| Crystal | Space group | System | Functional | Remark | Result | expt. |
|---|---|---|---|---|---|---|
| Ca2SnO4 | Pbam | - | r²SCAN | doubtful | hole effective mass (harmonic mean over directions) 3.423 m_0 | - |
| trigonal CaI6Pb2 | P3m1 | +1.5% biaxial strain in the (0001) plane, other dimensions held | PBE+D3(BJ) | - | nearest-neighbor distance averaged over all atoms 3.214 Å; shortest center-to-vertex distance in the I coordination polyhedron 3.152 Å; largest I–ligand distance in the first coordination shell 3.245 Å | - |
| zinc-blende AlP | F-43m | +1.6% biaxial strain in the (001) plane | r²SCAN | - | V/N 21 Å^3/atom | - |
| Bi5SbTe9 | - | 2D form | HSE06@PBE | - | calculated E_gap 1.3 eV | - |
| monoclinic SSeSn4Te2 | Pm | +1.6% biaxial strain in the (001) plane | HSE | - | calculated E_gap 0.9 eV | - |
| monoclinic AsNb4P5Ta2 | Cm | +1% uniaxial strain along [001], other dimensions held | GGA-PBE | - | calculated E_gap 0.0 eV | - |
| Ti2VTa2C5 | R-3m | +0.75% biaxial strain in the (0001) plane | r²SCAN | - | lattice strain perpendicular to the (0001) planes -0.438 % | - |
| hexagonal ordered W0.25Mo0.75Se2 | P-6m2 | +0.5% uniaxial strain along [1-100] | PBE+D3(BJ) | - | V/N 20 Å^3/atom | - |
| tetragonal Al | I4/mmm | - | GGA-PBEsol | doubtful: it includes the strain energy of another functional's geometry | energy relative to the face-centred cubic (fcc) structure 73.99 meV/atom | - |
| cubic AsB | - | - | PW91 | - | calculated E_gap 1.3 eV | band gap = 1.82 eV (cubic (zinc blende), single crystal, 300 K, UV-visible absorption) |
| orthorhombic GeO6Si2 | C222 | -1% biaxial strain in the (100) plane | rigid-ion Morse (force field) | - | V/N 15 Å^3/atom | - |
| orthorhombic MgO4Se | Cmcm | +1.5% biaxial strain in the (001) plane | HSE06@PBE | - | calculated E_gap 4.8 eV | - |
| rhombohedral BiGa2O6Sc | R3 | - | GGA-PBE | - | electron band mass 0.71 m_0 | - |
| zinc-blende SeZn | F-43m | +1% biaxial strain in the (001) plane | GGA-PBEsol | doubtful | ε∞ (isotropic average) 7.511; isotropically averaged refractive index n(λ → ∞) 2.741 | unstrained SeZn (F-43m): electronic permittivity = 5.7, refractive index = 2.6138 (polycrystal, at 600 nm, 293 K) |
| WGeSi | I4mm | - | PET-MAD-S 1.6 (machine-learned potential) | without LO-TO splitting | maximum zone-center phonon frequency (no LO-TO splitting) 360 cm-1 | - |
| monoclinic GeSSe | C2 | - | GGA-PBEsol | doubtful | density of electronic states g(E) within roughly 0.4 eV on either side of the Fermi level 0.274 states/eV per atom | - |
| triclinic As2Cr2O7Tl2 | P1 | - | PBE+U | - | V/N 21 Å^3/atom | - |
| orthorhombic ordered Zr0.25Hf0.75O2 | C222 | +1% biaxial strain in the (010) plane | PET-OMat-S+D3(BJ) (machine-learned potential) | - | V/N 14 Å^3/atom | - |
| trigonal CdMgO3Zn | P3m1 | -2% biaxial strain in the (11-20) plane | GGA-PBEsol | - | calculated minimum direct band gap 1.097 eV | - |
| orthorhombic AgCoCu3 | Imm2 | -1.5% uniaxial strain along [010], other dimensions held | GGA-PBE | - | nearest-neighbor distance averaged over all atoms 2.537 Å; shortest center-to-vertex distance in the Ag coordination polyhedron 2.643 Å; largest Ag–ligand distance in the first coordination shell 2.735 Å | - |
| hexagonal SSeW | P-6m2 | +2% biaxial strain in the (0001) plane | HSE | - | calculated E_gap 0.9 eV | SSeW (P3m1): optical gap = 1.84 eV (film, 1 layer, photoluminescence band centre) |
| monoclinic CoF4Ni | P21/c | -1.5% uniaxial strain along [010] | GGA-PBEsol | - | lattice parameter a 5.610 Å; b-axis length 4.572 Å; c 5.619 Å; calculated density 4.849 g/cm³; nearest-neighbor distance averaged over all atoms 1.983 Å; shortest center-to-vertex distance in the Ni coordination polyhedron 1.989 Å | - |
| rhombohedral N8Si3Zr3 | R3 | on the lattice of Ge3Si3N8 | HSE06@PBE | - | calculated minimum direct band gap 2.924 eV | - |
| rhombohedral GeS | R3m | +1.5% biaxial strain in the (0001) plane | AM05 | - | elastic strain energy 2.908 meV/atom; average in-plane stress (σxx + σyy)/2 (tensile > 0) 1.651 GPa | - |
| PdTa2S2Se4 | C2/m | - | DFT-LDA | doubtful: it includes the strain energy of another functional's geometry | heat of formation -0.8 eV per atom | - |
| CuAu-ordered GaP0.5As0.5 | - | - | HSE | - | calculated minimum direct band gap 1.497 eV | GaP0.5As0.5 (alloy, F-43m): smallest direct gap = 2.04 eV (polycrystal, 1e+17 carriers per cm³, 300 K, electroreflectance) |
| trigonal AsIn3Sb2 | P3m1 | +2.25% shear strain between [0001] and [11-20] | SevenNet-0 (machine-learned potential) | - | elastic strain energy 0.652 meV/atom; shearing stress (τ) 0.271 GPa | - |
| monoclinic MoSSe | C2/m | +2% biaxial strain in the (100) plane, other dimensions held | GFN1-xTB (tight binding) | doubtful: it relaxed to a cell whose proportions differ from the given one's by over 8% | calculated minimum direct band gap 1.081 eV | - |
| Mg3Bi | Pm-3m | - | DFT-LDA | - | density of electronic states g(E) within roughly 0.2 eV on either side of the Fermi level 0.362 states/eV per atom; elastic stiffness c11 63.84 GPa; elastic stiffness c12 39.73 GPa | - |
| Ti3In2MnO9 | C2/m | - | PBE+U | - | magnetic moment per atom 0.3 Bohr magnetons per atom | - |
| GaAlN2 | P3m1 | +2% uniaxial strain along [0001] | GGA-PBEsol | without LO-TO splitting | maximum zone-center phonon frequency (no LO-TO splitting) 750 cm-1 | - |
| orthorhombic AlGa2NP2 | Imm2 | - | SevenNet-0 (machine-learned potential) | - | Voigt–Reuss–Hill shear modulus 33.89 GPa; E_Hill 89.51 GPa | - |